Simulation summary

Cs3IrO4 in Pnma, No. 62 / r2SCAN meta-GGA / magnetic moment 0.00 Bohr magnetons per atom
CaAgSb in P63/mmc, No. 194 / r2SCAN+rVV10 / magnetic moment 0.00 Bohr magnetons per atom
VB2O4 in C2/c / r2SCAN+U / magnetic moment 0.00 Bohr magnetons per atom
Ca4NH5 in R-3m, No. 166 / r2SCAN+rVV10 / magnetic moment 0.00 Bohr magnetons per atom
CuInSiS4 in I-4, No. 82 / r2SCAN meta-GGA / magnetic moment 0.00 Bohr magnetons per atom
NaSrNiH6 in F-43m, No. 216 / r2SCAN meta-GGA / magnetic moment 0.00 Bohr magnetons per atom
ScMn2Ga5 in P4/mmm / r2SCAN meta-GGA (remark: the magnetic order is undecided) / magnetic moment 0.00 Bohr magnetons per atom
Cu2GeTe2Se in Imm2, No. 44 / r2SCAN meta-GGA / magnetic moment 0.00 Bohr magnetons per atom
BaFeO3 in P4/mbm, No. 127 / r2SCAN meta-GGA / magnetic moment 0.80 Bohr magnetons per atom [lab value: BaFeO3 (cubic perovskite, Pm-3m): saturation moment per atom 0.7 μB (powder, in a saturating field, magnetisation)]
BaMn3Ti18O38 in R-3 / r2SCAN+U (remark: the magnetic order is undecided) / magnetic moment 0.18 Bohr magnetons per atom
Ta2BC in Pmmn, No. 59 / r2SCAN meta-GGA / magnetic moment 0.00 Bohr magnetons per atom
CuRuO4 in Pnc2, No. 30 / r2SCAN meta-GGA / magnetic moment 0.00 Bohr magnetons per atom